At the r²SCAN level, orthorhombic SrGePN3 (Pna21) shows a mean atomic volume of 14 Å^3/atom.
At the r²SCAN+rVV10 level, hexagonal SrGe2 (P63/mmc) shows a mean atomic volume of 26 Å^3/atom. Experiment gives SrGe2 (P-3m1) a volume of 25.11 Å³/atom (diffraction).